DFT results

[DFT (PBEsol)] orthorhombic BaSrZr2O6 (Amm2), under uniaxial strain of +0.5% in the [001] direction: V/N = 14.4 Å³ per atom
[TPSS] gamma-TiH (P42/mmc): V/N = 9.8 Å³ per atom
[DFT (r2SCAN)] monoclinic MgSnGe2Sb4 (Cm): V/N = 26.6 Å³ per atom
[PBE+D3(BJ)] Hg2STe (P3m1): V/N = 30.7 Å³ per atom
[SCAN] tetragonal CoNiCu (I4mm): V/N = 10.7 Å³ per atom
[LAK] cassiterite (SnO2): V/N = 12.2 Å³ per atom; vs observed: volume = 11.92 Å³/atom (diffraction)
[DFT (PBEsol)] cubic SnNbO3 (Pm-3m): V/N = 13.0 Å³ per atom
[vdW-DF2] tetragonal TiWZn6 (P4/mmm), ε_biax = +2% in the (001) plane: V/N = 15.7 Å³ per atom
[r2SCAN+rVV10] h-BN: V/N = 8.9 Å³ per atom; vs observed: volume = 9.04 Å³/atom (diffraction)
[optB88-vdW] hexagonal WOSe (P-6m2): V/N = 15.9 Å³ per atom
[SevenNet-l3i5 (machine-learned potential)] ScIn2GaO6 (R3): V/N = 12.1 Å³ per atom
[PET-OMat-S (machine-learned potential)] orthorhombic Au4NiIn2Sn (Pmm2): V/N = 20.3 Å³ per atom
[DFT (LDA)] layered Li2MnO3 (C2/m), at 6 GPa: V/N = 7.5 Å³ per atom; vs observed: Li2MnO3 (C2/m) at ambient pressure: volume = 8.24 Å³/atom (diffraction)
[DFT (PBEsol)] tetragonal NdBC (I4mm): V/N = 15.4 Å³ per atom
[DFT (PBEsol)] trigonal Cd2AsCl (P3m1), at p = 6 GPa: V/N = 23.7 Å³ per atom
[PET-MAD-S 1.6 (machine-learned potential)] rhombohedral Ga4InAs2Sb3 (R3m): V/N = 27.6 Å³ per atom
[SevenNet-0+D3(BJ) (machine-learned potential)] CaCl2-type CaBr2: V/N = 32.5 Å³ per atom; vs observed: volume = 32.74 Å³/atom (diffraction)
[SevenNet-0 (machine-learned potential)] alpha-SrMnO3 (P63/mmc) (remark: not the ground state): V/N = 12.3 Å³ per atom; vs observed: volume = 11.64 Å³/atom (diffraction)
[PET-OMat-S (machine-learned potential)] rhombohedral TiIrSi4 (R-3m): V/N = 15.9 Å³ per atom
[rev-vdW-DF2] AlB3N4 (P-6m2), at 4 GPa: V/N = 8.9 Å³ per atom
[DFT (PBEsol)] tetragonal PbSn4SeTe4 (I4/mmm): V/N = 30.5 Å³ per atom
[DFT (LDA)] Mg3Cd4HgTe8 (Pm): V/N = 33.0 Å³ per atom
[DFT (LDA)] gamma-Ni, ferromagnetic configuration: V/N = 10.0 Å³ per atom; vs observed: Ni (Fm-3m): volume = 10.94 Å³/atom (293 K, diffraction)
[DFT (PBE)] cubic TiC: V/N = 10.2 Å³ per atom; vs observed: volume = 10.13 Å³/atom (diffraction)
[DFT (r2SCAN)] tetragonal SrPbTi2O6 (P4/mmm): V/N = 12.1 Å³ per atom
[PET-MAD-S 1.6+D3(BJ) (machine-learned potential)] rhombohedral Sb2Te3 (R-3m), at p = 4 GPa: V/N = 29.6 Å³ per atom; vs observed: Sb2Te3 (R-3m) at ambient pressure: volume = 31.97 Å³/atom (302 K, diffraction)
[DFT (r2SCAN)] orthorhombic Cu2GeSe3, ε_biax = +1% in the (001) plane: V/N = 21.7 Å³ per atom; vs observed: unstrained Cu2GeSe3 (Cc): volume = 21.48 Å³/atom (293 K, diffraction)
[DFT (LDA)] Bi2O3 (Fd-3m): V/N = 16.6 Å³ per atom; vs observed: Bi2O3 (P-421c): volume = 16.91 Å³/atom (diffraction)
[DFT (PBE)] orthorhombic CaPbHf2O6 (Amm2): V/N = 13.8 Å³ per atom
[RPBE] monoclinic ordered Sn0.5Si2.5C (Cm), ε_biax = +3% in the (001) plane: V/N = 17.6 Å³ per atom
[DFT (PBE)] orthorhombic BaF2: V/N = 18.6 Å³ per atom; vs observed: BaF2 (Fm-3m): volume = 19.86 Å³/atom (diffraction)
[revTPSS] B2 SiRu: V/N = 12.4 Å³ per atom